Calculated properties

Rb₃I₂Cl [Cmcm]
functional: r2SCAN+rVV10
volume per atom: 43.8 Å^3/atom

NiSn₂ [Fm3̄m]
functional: HSE06
volume per atom: 19.9 Å^3/atom

MgBiS2I [C2/m]
functional: HSE06
volume per atom: 25.9 Å^3/atom

RbCdInBr₆ [P312]
functional: PBEsol
volume per atom: 36.1 Å^3/atom

TiSnGe₂O₈ [Imm2]
functional: r2SCAN
volume per atom: 10.3 Å^3/atom

Ba₂Mg₃Ga [R3̄m]
functional: HSEsol
volume per atom: 30.3 Å^3/atom

SnGe₃ [R3m], -0.5% biaxial strain parallel to (0001)
functional: optB88-vdW
volume per atom: 27.5 Å^3/atom

YVO₄ [P2/c]
functional: PBEsol
remark: doubtful: it relaxed to a cell whose proportions differ from the given one's by over 8%
volume per atom: 11.5 Å^3/atom
experiment: YVO4 (I41/amd): volume 13.28 Å³/atom (diffraction)

TiNi2Pb [Fm-3m]
functional: r2SCAN
volume per atom: 14.6 Å^3/atom

Ca2In2S5 [P-3m1], -1.6% biaxial strain in the (0001) plane
functional: r2SCAN+D3(BJ)-ATM
volume per atom: 24.5 Å^3/atom

ZrRuCo₂C [P4/mmm]
functional: r2SCAN
volume per atom: 11.9 Å^3/atom

RbMgSbCl₆ [P312]
functional: PET-OMat-S (machine-learned potential)
volume per atom: 32.8 Å^3/atom

TiGaB [P6̄m2], +1% biaxial strain parallel to (0001)
functional: MACE-MPA-0 (machine-learned potential)
volume per atom: 12.4 Å^3/atom

CsScGeBr₆ [P312]
functional: SevenNet-0 (machine-learned potential)
volume per atom: 40.9 Å^3/atom

Rb₂Mg₂AsSb [P4mm]
functional: r2SCAN
volume per atom: 31.4 Å^3/atom

Ba3Au2Hg2As4 [P-3m1]
functional: HSE06
volume per atom: 27.6 Å^3/atom

Sn3InO [Pm-3m]
functional: HSE06
volume per atom: 22.9 Å^3/atom

In₂Al₃P₄Sb [R3m]
functional: LDA
volume per atom: 23.6 Å^3/atom

MnIr₅ [Cmmm]
functional: PBEsol
volume per atom: 13.6 Å^3/atom

FrAgCu₂Se₂ [C2/m], -2% biaxial strain parallel to (010)
functional: r2SCAN
volume per atom: 31.5 Å^3/atom

HfSSe [P3m1], at 6 gigapascals
functional: vdW-DF2
volume per atom: 22.9 Å^3/atom

MgV₂Te₄ [C2/m]
functional: r2SCAN
volume per atom: 25.9 Å^3/atom

TiAl [P6₃/mmc]
functional: PBEsol
volume per atom: 16.3 Å^3/atom

SiSn [R3̄m], uniaxial [0001] strain of -0.5%
functional: GFN1-xTB (tight binding)
volume per atom: 26.4 Å^3/atom

Nb₆CN₂ [P312]
functional: HSE06
volume per atom: 13.4 Å^3/atom

ScPdAs [F4̄3m]
functional: HSE06
volume per atom: 18.8 Å^3/atom

LaNiGe₂ [R3̄m]
functional: SG4
volume per atom: 18.9 Å^3/atom

In₂Al₃P₅ [Imm2]
functional: PBEsol
volume per atom: 22.2 Å^3/atom

SnPb₃ [P4̄m2]
functional: SG4
volume per atom: 39.6 Å^3/atom

zinc-blende AlP
functional: r2SCAN
volume per atom: 20.6 Å^3/atom

Ge₃C [C2/m]
functional: r2SCAN
volume per atom: 16.9 Å^3/atom

LiRbKAs [F4̄3m]
functional: AM05
volume per atom: 32.8 Å^3/atom